r²SCAN predicts that Mg2BeP2 in P63/mmc has a ρ of 2.07 g cm⁻³ and an energy of cohesion of 3.41 eV per atom.

r²SCAN gives InZnPt$_{4}$Si in P4/mmm, no. 123 a r2SCAN resistivity of a square wire of width 8 nm at 300 K of 12.5 uOhm cm.

r²SCAN predicts that YGeS in P4/nmm, no. 129 (wavelength: 633, thickness: 10) has a minimum plasma frequency over polarization directions of 1.17 eV, an intermediate principal plasma energy normalized to the largest of 1, a spectral reflectance at 633 nm of 58 %, a −Re(ε)/Im(ε) at a wavelength of 633 nm of 0.59, a lightness L* of 76 and a red–green coordinate a* of 0.00.

r²SCAN predicts that GaInPt in F-43m, no. 216 has an average C$_{abs}$/V of a small sphere in water (λ = 700–1350 nm) of 1.9 μm² per μm³ and an average C$_{abs}$/V of a small sphere in water (λ = 400–700 nm) of 27.8 μm² per μm³.

r²SCAN+rVV10 gives K2SnTe3 in Cmc21 a magnetic moment of 0.0 μB per atom.

DD-r²SCANH with spin-orbit coupling predicts that Cs$_{2}$GeSe$_{4}$ in C2/m, no. 12 has a difference between the lowest direct and fundamental band gaps (E$_{dir}$ − E$_{g}$) in DD-r2SCANH of 0.09 eV.

G0W0@r²SCAN predicts that RbTaP$_{2}$O$_{8}$ in C2/c, no. 15 (start: r²SCAN) has a minimum direct gap from r²SCAN-based G₀W₀ of 6.64 eV and a difference between the direct and fundamental band gaps (G0W0 from r2SCAN) of 0.04 eV.

r²SCAN+rVV10 predicts that Nb$_{5}$B$_{8}$Cl$_{2}$ in Immm, no. 71 has a ΔH$_{f}$ of -0.9 eV per atom.

r²SCAN, from the optical spectrum gives Ti$_{3}$PO$_{2}$ in P-3m1, no. 164 an intraband plasma frequency of 2.75 eV.

Experimentally, V2O5 (Pmmn) has a band gap of 2.06 eV (powder, diffuse reflectance). r²SCAN predicts that V2O5 in P1 (no spin) has a calculated bandgap energy of 1.5 eV.

PBEsol, static, by perturbation theory predicts that RbHTeO$_{3}$ in P1, no. 1 has a zero-frequency second-order non-linear optical coefficient d of the powder of 8.11 pm/V and a largest zero-frequency second-harmonic coefficient d for co-polarized fields of 19.02 pm/V.

r²SCAN gives LiBeF3 in Cc a high-frequency dielectric constant ε$_{∞}$ of 1.72.